Computed values

| compound | space group | system | functional | remark | result | measured |
|---|---|---|---|---|---|---|
| 2H-GaP | - | applied [1-100]–[0001] shear of +3% | LDA | doubtful | mean electron mass 0.17 m_e | GaP (F-43m): electron mass 0.25 m_e (n-type, cyclotron mass, B along [100], pulsed-field cyclotron resonance) |
| Gd2S3-type Y2O3 | - | under 5 GPa | HSE06 | - | volume 12.3 Å³/atom | Y2O3 (Ia-3) at ambient pressure: volume 14.87 Å³/atom (diffraction) |
| CrLi2RbO4 | I-42m | AFM stacking of FM (110) layers | HSE06 | - | largest spin moment on one atom 0.975 μB | - |
| Sn3P4 | P-43m | +0.8% biaxial strain in the (111) plane | mBJ | - | mean electron mass 0.25 m_e | - |